Computed values

Q: What does BEEF-vdW give for Ti7AlN2 (space group Fm-3m)?
A: The bulk modulus is 161 GPa.

Task: estimate the LDA result for VRuCoGa (space group No. 216).
Answer: net magnetic moment 0.17 μB/atom
When VRuCoGa (alloy, Pm-3m) is measured, the saturation moment per atom is 0.21 μB (5 K, VSM magnetisation isotherm up to 40 kOe).